With PBE, we obtain for NiAs-type BiPt a DOS near EF (about ±0.2 eV) of 0.482 states/eV per atom, an average vF of 8.702 10⁵ m/s, a Drude ħω_p (rms average over x, y and z) of 6.987 eV, a ħω_p,ab of 7.269 eV, a bare c-axis plasma frequency ωp,c of 6.386 eV and a ρ0λ averaged over transport directions of 9.915 10⁻¹⁶ Ω m². Calculations on L12 ScPt₃ with r²SCAN yield a V/N of 15.8 Å³/atom. In the lab, it shows a volume of 15.50 Å³/atom (diffraction). Calculations on TaNbO5 (space group Pm) (+1% biaxial strain in the (001) plane) with PBE (remark: doubtful) yield a harmonic average of the effective mass of holes over crystal directions of 2.134 m_0. With PBE, we obtain for Ge₄SSe₃ (space group Pm) a me* of 0.25 m_0. With PBEsol, we obtain for HfMoN₂ (space group P-6m2) a theoretical density of 11.86 g/cm^3, an average nearest-neighbor distance ⟨dNN⟩ of 2.180 Å, an a-axis lattice constant of 2.978 Å, a lattice constant c of 5.515 Å and a Mo-site bond length averaged over the 6 nearest neighbours of 2.156 Å. Calculations on WC-type WN with PBE yield an a-axis lattice constant of 2.867 Å, a lattice constant c of 2.914 Å, a theoretical density of 15.83 g/cm^3, an average nearest-neighbor distance ⟨dNN⟩ of 2.205 Å, a minimum first-shell distance around N of 2.205 Å and a longest N bond length in the first coordination shell of 2.205 Å. Measurements on it find a = 2.893, c = 2.826 Å (hexagonal, WC type (Bh), possibly oxygen-containing) and a density of 15940 kg/m³ (hexagonal). With rev-vdW-DF2, we obtain for MoSeTe (space group Pm) a minimum first-shell distance around Se of 2.539 Å and a longest Se bond length in the first coordination shell of 2.567 Å. Calculations on NbMoN₂ (space group Imm2) with r²SCAN yield an E_form of -0.93 eV/atom. Calculations on ZnGa₆SiN₈ (space group P-42m) (applied [110]–[001] shear of +1.2%) with HSE06@PBE yield a theoretical E_gap of 3.12 eV. With rev-vdW-DF2, we obtain for PtMoSe₄ (space group P2/m) a DOS near EF (about ±0.2 eV) of 0.609 states/eV per atom. Calculations on K₂TaNbO₆ (space group Fm-3m) with LDA (remark: doubtful) yield a harmonic average of the effective mass of holes over crystal directions of 1.464 m_0. With LDA, we obtain for Al₄P₃As (space group Amm2) (-1.2% biaxial strain parallel to (001)) a theoretical E_gap of 1.06 eV.